Calculated properties

According to r²SCAN+D3(BJ), PdSeI2 (P21/m) has a volume of 28.3 Å³/atom. According to DFT-PBEsol, a substitutional Cd impurity at the Lu site (Cd_Lu) in β-Lu2Si2O7 (1 out of 6) has a calculated widest gap near the Fermi level of 4.249 eV and a calculated gap between filled and empty levels of 0.000 eV. In the lab, undoped Lu2Si2O7 (C2/m) shows an optical gap of 7.15 eV (10 K, exciton peak in synchrotron VUV luminescence excitation). At the SG4 level, a Ta4MoVC6(110) slab (No. 12) (8.8 Å thick film) shows a density of states within about 0.2 eV of the Fermi level of 0.493 states/eV per atom. At the DFT-PBEsol level, a neutral S monovacancy (V_S) in Zn4S2SeTe (No. 115) (relative to the pure elements, supercell of 32 atoms) shows a defect formation energy of 3.47 eV. At the rVV10 level, a 2D sheet of ZnBi2F12 (No. 2) (2-layer) shows an ionization energy of 10.58 eV. According to r²SCAN+rVV10+SOC, LuAuAl (No. 157) has a density of states within about 0.4 eV of the Fermi level of 0.442 states/eV per atom. According to HSE06+D3(BJ), a 2D sheet of Te2Se (No. 186) (4-layer) (remark: doubtful: the gap is so narrow that the bands may be crossed or inverted) has a calculated smallest direct gap of 0.331 eV. According to DFT (r2SCAN), Y substituting for La (next to 4 Ag, 6 La and 4 Mg) in Mg2La3Ag (C2/m) (1 in 12) has a density of states within about 0.4 eV of the Fermi level of 0.960 states/eV per atom. At the r²SCAN+rVV10 level, a substitutional vanadium impurity at the Ti site in TiSiC2 (No. 26) (1 out of 8) shows a calculated widest gap near the Fermi level of 0.735 eV and a calculated gap between filled and empty levels of 0.000 eV. According to r²SCAN+rVV10, Fe8Co2Ni5Pt (No. 121) (intermediate defect pair) (remark: doubtful: it includes the strain energy of another functional's geometry) has an interaction energy of the pair (negative for attraction) of -0.088 eV. According to DFT-PBEsol, In3Al2SbAs4 (No. 8) has an energy of formation of -0.23 eV/atom. According to DFT-PBEsol, Mo3WCr9 (No. 160) has an energy of formation of 0.10 eV/atom. At the hybrid DFT (HSE06) level, a neutral C monovacancy (V_C) (site 1 of 2) in TaNb2CN2 (No. 156) (48-atom host supercell) shows a density of states within about 0.4 eV of the Fermi level of 0.247 states/eV per atom. According to rev-vdW-DF2, Sn2PtSe6 (No. 12) has a calculated widest gap near the Fermi level of 0.445 eV and a calculated gap between filled and empty levels of 0.445 eV. At the vdW-DF3-opt1 level, the neutral H interstitial (H_i) in La4SnAsS2 (No. 10) (relative to the pure elements, supercell of 32 atoms) (remark: doubtful: it includes the strain energy of another functional's geometry) shows a defect formation energy of -0.30 eV. At the r²SCAN+SOC level, the (11-20) surface of Sc4Pt2AuAg (R-3m) (9.3 Å film) shows a work function of 3.60 eV. According to DD-r²SCANH, a substitutional Se impurity at the Br site (Se_Br) (site 1 of 2) in Tl2ReBr6 (No. 12) (1 out of 24) (remark: not the ground state) has a calculated gap between filled and empty levels of 1.602 eV, a net spin moment of the cell of 9 μB and a largest spin moment on one atom of 2.653 μB. At the vdW-DF3-opt2 level, CaMgO6 (C2) shows a calculated band gap of 2.94 eV. According to WC, a B2NP(110) slab (No. 26) (7.5 Å thick film) has a calculated smallest direct gap of 1.554 eV. According to hybrid DFT (HSE06), a neutral Cl monovacancy (V_Cl) in RbMgBiCl6 (No. 149) (27-atom host supercell) has a calculated widest gap near the Fermi level of 2.279 eV, a calculated gap between filled and empty levels of 1.871 eV, a net spin moment of the cell of 1 μB and a largest spin moment on one atom of 0.440 μB. According to DFT (LDA), Mg2SnSiAs4 (No. 82) has a hole mass (harmonic mean over directions) of 0.193 m_e. At the WC level, Cu2ZnGeSe4 (I-4) shows a calculated band gap of 0.00 eV. Experimentally, it has a band gap of 1.38 eV (powder, diffuse reflectance). At the EV93 level, a neutral Ag antisite on the Al site (Ag_Al) in AgAl (No. 147) (36-atom host supercell) shows a density of states within about 0.4 eV of the Fermi level of 0.240 states/eV per atom. At the hybrid DFT (HSE06) level, AgMnBr3 (No. 12) shows a lattice constant a of 7.048 Å, a lattice constant b of 12.23 Å, a lattice constant c of 7.159 Å, a density of 4.668 g/cm³, a mean distance to the nearest neighbour of 2.646 Å and a β of the conventional cell of 111.8 °.